{"formula": "Bi2MnO2F5", "sg": "P-1, triclinic", "xc": "PBE+U", "magnetization M [μB per atom]": 0.40}
{"formula": "Tl4Fe3CoO8", "sg": "P2, monoclinic", "xc": "PBE+U", "atomic volume [A^3/atom]": 13.8}
{"formula": "Co6TiSiGe5", "sg": "P6mm, hexagonal", "case": "+1.5% axial strain along [0001] at fixed cross-section", "xc": "DFT (r2SCAN)", "magnetization M [μB per atom]": 0.51}
{"formula": "HfTa2NbN4", "sg": "P2/m, monoclinic", "xc": "PW91", "density of states N(E) averaged over approximately EF ± 0.2 eV [states/eV per atom]": 0.384}
{"formula": "IrMn3N", "sg": "Pm-3m, cubic", "xc": "SevenNet-0 (machine-learned potential)", "E_form [eV per atom]": -0.17}
{"formula": "NKN", "sg": "R3m, rhombohedral", "xc": "DFT (PBEsol)", "computed bandgap energy [eV]": 2.38}
{"formula": "half-Heusler MgCuSb", "case": "+1.5% biaxial strain parallel to (001)", "xc": "DFT (PBEsol)", "density of states N(E) averaged over approximately EF ± 0.2 eV [states/eV per atom]": 0.149, "strain-induced change in total energy [meV/atom]": 3.420, "mean in-plane normal stress in the tension-positive convention [GPa]": 1.827, "average vF [10⁵ m/s]": 6.577}
{"formula": "Ga2S2Se", "sg": "P-3m1, trigonal", "case": "at p = 2 GPa", "xc": "DFT (r2SCAN)", "density of states N(E) averaged over approximately EF ± 0.2 eV [states/eV per atom]": 0.290}
{"formula": "BiNb2SbS4", "sg": "P-3m1, trigonal", "xc": "PET-OMat-S (machine-learned potential)", "atomic volume [A^3/atom]": 21.6}
{"formula": "AgMnInF6", "sg": "P321, trigonal", "xc": "PBE+U", "a-axis length [Å]": 9.666, "lattice parameter c [Å]": 5.119}
{"formula": "Mg3Co11As6P", "sg": "Pm", "xc": "DFT (PBE)", "a-axis length [Å]": 9.323, "b [Å]": 3.627, "lattice parameter c [Å]": 9.371, "β (conventional cell) [deg]": 119.7}
{"formula": "K2PdC2", "sg": "P-3m1", "case": "+1.2% uniaxial strain along [0001]", "xc": "rSCAN", "strain-induced change in total energy [meV/atom]": 2.305, "axial stress under uniaxial loading (tensile positive) [GPa]": 2.889}
{"formula": "BaPbSn2O6", "sg": "Amm2", "case": "+0.5% biaxial strain in the (001) plane", "xc": "DFT (PBE)", "harmonic average of the effective mass of holes over crystal directions [mₑ]": 1.432}
{"formula": "HfSSe", "sg": "P3m1", "xc": "PBE+D3(BJ)", "bulk modulus K [GPa]": 38}
{"formula": "InGa3O6", "sg": "Cm, monoclinic", "case": "+2% (010) biaxial strain, out-of-plane dimension fixed", "xc": "GFN1-xTB (tight binding)", "strain-induced change in total energy [meV/atom]": 7.410, "mean in-plane normal stress in the tension-positive convention [GPa]": 4.775}
{"formula": "luzonite-type In3GaAs4", "sg": "P-43m", "xc": "MACE-MPA-0 (machine-learned potential)", "E_form [eV per atom]": -0.26}
{"formula": "ε-indium(II) selenide", "sg": "P-6m2, hexagonal", "case": "+2% (0001) biaxial strain, out-of-plane dimension fixed", "xc": "B3PW91", "computed bandgap energy [eV]": 1.03, "measured": "unstrained InSe (P-6m2): band gap = 1.31 eV (4 K, near-band-edge photoluminescence peak)"}
{"formula": "CoMn", "sg": "R-3m, rhombohedral", "xc": "DFT (PBEsol)", "average vF [10⁵ m/s]": 3.225}
{"formula": "Ca2LaNbO6", "sg": "Pmm2", "xc": "MACE-MPA-0 (machine-learned potential)", "remark": "without LO-TO splitting", "top zone-centre optical mode [cm^-1]": 764}
{"formula": "WMoN2", "sg": "Pnnm, orthorhombic", "case": "-1.6% biaxial strain parallel to (001)", "xc": "DFT (PBE)", "density of states N(E) averaged over approximately EF ± 0.2 eV [states/eV per atom]": 0.412, "mean in-plane normal stress in the tension-positive convention [GPa]": -11.99}
{"formula": "InGa2AlSb4", "sg": "Cm, monoclinic", "case": "+1.5% axial strain in the [100] direction", "xc": "DFT (PBE)", "longest Al–neighbour distance in the first coordination sphere [Å]": 2.728, "mean ε_trans [%]": -0.303}
{"formula": "HfNb2CN2", "sg": "C2, monoclinic", "xc": "DFT (PBEsol)", "atomic volume [A^3/atom]": 11.0}
{"formula": "PbCaFeNbO6", "sg": "F-43m, cubic", "xc": "MACE-MPA-0 (machine-learned potential)", "remark": "without LO-TO splitting", "top zone-centre optical mode [cm^-1]": 707}
{"formula": "WZrS4", "sg": "P1, triclinic", "xc": "HSEsol", "computed bandgap energy [eV]": 0.30}
{"formula": "VNbS4", "sg": "P-6m2, hexagonal", "xc": "rVV10", "density of states N(E) averaged over approximately EF ± 0.2 eV [states/eV per atom]": 0.598, "near-EF spin polarization [%]": -22.12, "largest local magnetic moment (spin contribution) [Bohr magnetons]": 0.900, "polycrystalline shear modulus in the Voigt-Reuss-Hill approximation [GPa]": 23.28, "E_VRH [GPa]": 60.53, "elastic stiffness c11 [GPa]": 164.7}
{"formula": "MnRhCd2", "sg": "Fm-3m", "case": "at 4.5 GPa", "xc": "DFT (PBE)", "atomic volume [A^3/atom]": 16.5}
{"formula": "Y2InBN4", "sg": "Cm, monoclinic", "xc": "MACE-MPA-0 (machine-learned potential)", "remark": "without LO-TO splitting", "top zone-centre optical mode [cm^-1]": 1593}
{"formula": "PbSi7C8", "sg": "P3m1, trigonal", "case": "-2% axial strain in the [0001] direction", "xc": "MACE-MPA-0 (machine-learned potential)", "atomic volume [A^3/atom]": 11.3}
{"formula": "zirconium silicon telluride", "sg": "P4/nmm, tetragonal", "case": "-3% axial strain in the [110] direction", "xc": "PBE+D3(BJ)", "axial stress under uniaxial loading (tensile positive) [GPa]": -6.577}
{"formula": "Sc3In2N5", "sg": "I4/mmm, tetragonal", "case": "+0.75% axial strain in the [001] direction", "xc": "DFT (r2SCAN)", "computed bandgap energy [eV]": 0.87}
{"formula": "Pb2SbNbO6", "sg": "Pmm2, orthorhombic", "case": "at the lattice parameters of Pb2SbVO6", "xc": "DFT (PBEsol)", "average Nb-site bond length (5 nearest neighbors) [Å]": 1.936}
{"formula": "TaVNb2S8", "case": "two-dimensional structure, isotropic in-plane strain of -1.2%", "xc": "CHGNet 0.3.0 (machine-learned potential)", "strain-induced change in total energy [meV/atom]": 1.675, "avg. in-plane σ2D (tension > 0) [N/m]": -0.654}